Zn2SSe (P-4m2) by PBE -> volume 21.8 Å³ per atom
fcc niobium by PBE -> volume 18.9 Å³ per atom [measured: Nb (Im-3m): volume 18.07 Å³/atom (diffraction)]
wurtzite-derived zinc silicon nitride by PBE -> volume 10.6 Å³ per atom
Zr₂Nb₃C₂N₃ (R3m, No. 160), biaxially strained by +2% in the (112̄0) plane by r2SCAN -> volume 11.9 Å³ per atom
CdZn₅O₆ (Pmm2, No. 25), biaxially strained by +1.6% in the (001) plane by PET-OMAD-S (machine-learned potential) -> volume 12.5 Å³ per atom
VZn₃ (Pm3̄m, No. 221), biaxially strained by -4.5% in the (001) plane by SevenNet-0 (machine-learned potential) -> volume 13.7 Å³ per atom [measured: unstrained VZn3 (Pm-3m): volume 14.24 Å³/atom (diffraction)]
Mn2Fe3Ni7 (Fmmm) by PET-OMat-S (machine-learned potential) -> volume 11.4 Å³ per atom
Ge₂SSe (Pm, No. 6), biaxially strained by +1% in the (001) plane by rVV10 -> volume 24.0 Å³ per atom
In7P4As3 (Cm), -1.2% biaxial strain in the (001) plane by PET-MAD-S 1.6 (machine-learned potential) -> volume 26.4 Å³ per atom
Mo₂S₃Se (P6̄m2, No. 187), P6̄m2-type order, 15% pairs of dissimilar atoms by PBE+D3(BJ) -> volume 17.8 Å³ per atom
zinc-blende aluminum antimonide by r2SCAN -> volume 29.4 Å³ per atom [measured: volume 28.86 Å³/atom (diffraction)]
ε-indium monoselenide (P6̄m2, No. 187), biaxially strained by -1.5% in the (0001) plane by PBE+D3(BJ) -> volume 28.5 Å³ per atom
InGa₃S₄ (P3m1, No. 156) by PBE+D3(BJ) -> volume 22.6 Å³ per atom
Mg₃PSb (P3m1, No. 156), P = 2 GPa by PET-OMat-S (machine-learned potential) -> volume 22.2 Å³ per atom
alpha-aluminum by r2SCAN -> volume 15.9 Å³ per atom [measured: volume 16.60 Å³/atom (diffraction)]
SnZr₂Te₆ (P3̄m1, No. 164) by rev-vdW-DF2 -> volume 30.8 Å³ per atom
GeSi₂O₆ (C222, No. 21), +0.8% [100] uniaxial strain by MACE-MPA-0 (machine-learned potential) -> volume 14.9 Å³ per atom
Cd₃Br₄Cl₂ (P1̄, No. 2), biaxially strained by -1.2% in the (100) plane by MACE-MPA-0+D3(BJ) (machine-learned potential) -> volume 27.1 Å³ per atom
IrPt₃GeSi₃ (R3, No. 146), P = 4.5 GPa by PET-MAD-S 1.6 (machine-learned potential) -> volume 14.5 Å³ per atom
MoN (P63/mmc), +1.6% biaxial strain in the (0001) plane by PBEsol -> volume 10.0 Å³ per atom [measured: unstrained MoN (P63mc): volume 10.01 Å³/atom (diffraction)]
In₂Ga₃AlAs₆ (P1, No. 1), biaxially strained by -2.4% in the (001) plane by PBEsol (remark: doubtful: it relaxed to a cell whose proportions differ from the given one's by over 8%) -> volume 23.5 Å³ per atom
cubic aluminium fluoride, +3% [001] uniaxial strain by PBE -> volume 12.3 Å³ per atom [measured: unstrained AlF3 (R-3c): volume 10.90 Å³/atom (diffraction)]
TiYAl2O6 (P-3m1) by PET-OMat-S (machine-learned potential) -> volume 11.0 Å³ per atom
antiperovskite La3AlN (Pm-3m) by PBE -> volume 26.9 Å³ per atom